Calculated properties

ordered Cd0.6Hg0.4S0.6Te0.4 (I-4m2) / r²SCAN (remark: without LO-TO splitting) / ω_max(Γ) 261 cm-1
intermetallic CeNi2In (Fm-3m) / optPBE-vdW (remark: without LO-TO splitting) / ω_max(Γ) 147 cm-1
titanium tantalum silicide TiTaSi (I4/mmm) / PET-OMAD-S (machine-learned potential) (remark: without LO-TO splitting) / ω_max(Γ) 377 cm-1
C12H30I4N2 (C2/m), at 1.5 GPa / r²SCAN (remark: without LO-TO splitting) / ω_max(Γ) 3183 cm-1; vs measured: C12H30I4N2 (C2/m) at ambient pressure: highest zone-centre phonon = 3011 cm⁻¹ (ATR infrared)
ordered AuTe0.25Se0.25S1.5 (P1) / PET-OMat-S (machine-learned potential) (remark: doubtful: it relaxed to a cell whose proportions differ from the given one's by over 8%; without LO-TO splitting) / ω_max(Γ) 374 cm-1
intermetallic In4Bi (P-3m1) / MACE-MPA-0 (machine-learned potential) (remark: without LO-TO splitting) / ω_max(Γ) 89 cm-1
MgSc2SiS6 (R-3) / GGA-PBEsol (remark: without LO-TO splitting) / ω_max(Γ) 379 cm-1
CdZnSSe (R3m), on the lattice of MgZnSSe / LDA (remark: without LO-TO splitting) / ω_max(Γ) 333 cm-1
RuCoGe2Si2 (R-3m) / SevenNet-l3i5 (machine-learned potential) (remark: without LO-TO splitting) / ω_max(Γ) 352 cm-1
Ge7Si2C3 (Cm) / MACE-MPA-0 (machine-learned potential) (remark: without LO-TO splitting) / ω_max(Γ) 543 cm-1
calcium lanthanum cobalt arsenide CaLaCo4As4 (P4/mmm) / GGA-PBEsol (remark: without LO-TO splitting) / ω_max(Γ) 286 cm-1
strontium calcium zinc phosphide SrCaZnP2 (Cmc21) / PET-OMat-S+D3(BJ) (machine-learned potential) (remark: without LO-TO splitting) / ω_max(Γ) 301 cm-1
Ir5Si3 (Cmmm) / PET-OMat-S (machine-learned potential) (remark: without LO-TO splitting) / ω_max(Γ) 446 cm-1
titanium niobium vanadium silicide Ti2NbVSi4 (Pmmm) / PET-OMat-S (machine-learned potential) (remark: without LO-TO splitting) / ω_max(Γ) 407 cm-1
intermetallic IrCo4Ni3 (P3m1) / GGA-PBEsol (remark: without LO-TO splitting) / ω_max(Γ) 299 cm-1
intermetallic MgTaPd6 (P4/mmm) / GGA-PBEsol (remark: without LO-TO splitting) / ω_max(Γ) 261 cm-1
ordered Mg0.5Zn0.5Se (P3m1) / PET-MAD-S 1.6 (machine-learned potential) (remark: without LO-TO splitting) / ω_max(Γ) 294 cm-1
intermetallic MgZnGa (I4mm) / WC (remark: without LO-TO splitting) / ω_max(Γ) 267 cm-1
Ru3CoPtNi (P4mm) / SevenNet-l3i5 (machine-learned potential) (remark: without LO-TO splitting) / ω_max(Γ) 253 cm-1
intermetallic Nb3Cr8Zn (P3m1) / PET-OMat-S (machine-learned potential) (remark: without LO-TO splitting) / ω_max(Γ) 368 cm-1
barium chromium oxide BaCr2O5 (Pmmn) / GGA-PBEsol (remark: without LO-TO splitting) / ω_max(Γ) 878 cm-1
titanium selenide TiSe5 (Cmcm) / rev-vdW-DF2 (remark: without LO-TO splitting) / ω_max(Γ) 335 cm-1
intermetallic Ti5Hf (Amm2) / PET-OMat-S (machine-learned potential) (remark: without LO-TO splitting) / ω_max(Γ) 234 cm-1
intermetallic Co5Al4Pb (P4/mmm) / r²SCAN (remark: doubtful; without LO-TO splitting) / ω_max(Γ) 409 cm-1